Mg3HgS3Se (Cm); DFT-PBEsol; volume: 24 Å^3/atom
ZrCoGe2Si2 (R3m); AM05; volume: 16 Å^3/atom
Ga4AlP2Bi2Sb (Cm); DFT-r2SCAN; volume: 26 Å^3/atom
In3GaSe2S2 (R3m), -1% isotropic strain within the (0001) plane; PET-OMat-S+D3(BJ) (machine-learned potential); volume: 26 Å^3/atom
Pt4Mg3In5 (P-43m); MS-PBEl; volume: 21 Å^3/atom
LiSi2As3 (Imm2); DFT-r2SCAN; volume: 22 Å^3/atom
PtAg3 (Pm-3m), -1% biaxial strain in the (111) plane; PET-OMAD-S (machine-learned potential); volume: 16 Å^3/atom
Sn2Ge2SSe3 (Pm); rVV10; volume: 26 Å^3/atom
B1 ScSe; SevenNet-0 (machine-learned potential); volume: 21 Å^3/atom [measured: volume = 20.09 Å³/atom (diffraction)]
Rb4OBrI (I4mm); SCAN+rVV10; volume: 37 Å^3/atom
Fr2AgGaF6 (Fm-3m), -1.5% biaxial strain in the (111) plane; DFT-PBEsol; volume: 17 Å^3/atom
YbIn2Sb2 (P-3m1); DFT-HSE06; volume: 32 Å^3/atom
MoNb2Al9 (Fmmm); DFT-r2SCAN; volume: 15 Å^3/atom
Ca3SeC3 (P-6m2), uniaxially strained by -1.5% along [0001]; B3LYP; volume: 19 Å^3/atom
NiCo5 (P2/m); DFT-r2SCAN; volume: 11 Å^3/atom
V3PtN (Pm-3m); GAM; volume: 12 Å^3/atom
body-centered cubic Li, uniaxially strained by +1.2% along [001]; DFT-HSE06; volume: 21 Å^3/atom [measured: unstrained Li (Im-3m): volume = 21.63 Å³/atom (293 K, diffraction)]
Mn3HgTe4 (P1), uniaxially strained by -1.5% along [010]; DFT-r2SCAN; volume: 32 Å^3/atom
HgPbSe2 (P-4m2); DFT (LDA); volume: 33 Å^3/atom
MoRhCu2 (P4/mmm); PET-MAD-S 1.6 (machine-learned potential); volume: 13 Å^3/atom
TaNi6Sn (P4/mmm); DFT-r2SCAN; volume: 12 Å^3/atom
chalcopyrite CdSnAs2, -1% isotropic strain within the (100) plane; DFT-PBEsol; volume: 28 Å^3/atom
Ca2Pt5AuAl4 (Cmmm); DFT-PBEsol; volume: 18 Å^3/atom
Ge3SeS5 (R3); r2SCAN+D3(BJ); volume: 20 Å^3/atom
BeCu4S4Te (R3m); DFT-HSE06; volume: 18 Å^3/atom
Li3LaAs2 (P-3m1); DFT-HSE06; volume: 19 Å^3/atom
wurtzite CdS, +0.5% isotropic strain within the (11-20) plane; Stillinger-Weber (force field); volume: 25 Å^3/atom [measured: unstrained CdS (P63mc): volume = 25.12 Å³/atom (diffraction)]
rhombohedral V2O3, +1% isotropic strain within the (11-20) plane; DFT-PBEsol; volume: 9 Å^3/atom [measured: unstrained V2O3 (R-3c): volume = 9.88 Å³/atom (diffraction)]
KB3S5 (P1); DFT-PBEsol; volume: 20 Å^3/atom
Ba2RhCu2 (R-3m); DFT-HSE06; volume: 32 Å^3/atom
Li3PTeSe3 (Cm), +1.5% biaxial strain in the (100) plane; DFT-r2SCAN; volume: 25 Å^3/atom
Mg3Rh2PtIn3 (P-62m); DFT-PBEsol; volume: 17 Å^3/atom